B20 RuSi, ε_[110] = +2.4%, uniaxial / HSE06 / average volume per atom: 13.0 Å3/atom
coesite (SiO₂), ε_[001] = -0.8%, uniaxial / HSE06 / distance from Si to its farthest first-shell neighbor: 1.621 Å
Ba₂Pt₃AgSn₄ [No. 115] / HSEsol+SOC / D(E) averaged from about 0.2 eV below to about 0.2 eV above E_F: 0.400 states/eV per atom
YSn2 [I41/amd] / PBEsol (remark: without LO-TO splitting) / ω_max(Γ): 173 cm^-1
α-HgS / vdW-DF-cx / Voigt–Reuss–Hill shear modulus: 21.55 GPa / polycrystalline Young's modulus (Hill): 56.81 GPa / elastic tensor component C33: 84.42 GPa / elastic tensor component C44: 27.62 GPa; vs experiment: C33 48.6 GPa (α (cinnabar)), C44 21.4 GPa (cinnabar, single crystal)
TlMgSbBr₆ [No. 149], at p = 0.5 GPa / HSE06 / lattice parameter a: 7.080 Å / lattice constant c: 7.215 Å / mass density: 4.399 g cm⁻³ / ⟨d_NN⟩: 2.762 Å / d_min(Sb–first shell): 2.800 Å / distance from Sb to its farthest first-shell neighbor: 2.800 Å
W₂Mo₂NbCrC₆ [No. 8], under biaxial strain of -3.6% in the (001) plane / PBEsol / D(E) averaged from about 0.4 eV below to about 0.4 eV above E_F: 0.327 states/eV per atom / ΔE vs. the undeformed cell: 68.00 meV/atom / mean biaxial stress (tension positive): -31.73 GPa
rock-salt ZnPo / GAM / average volume per atom: 30.0 Å3/atom; vs experiment: ZnPo (F-43m): volume 31.39 Å³/atom (diffraction)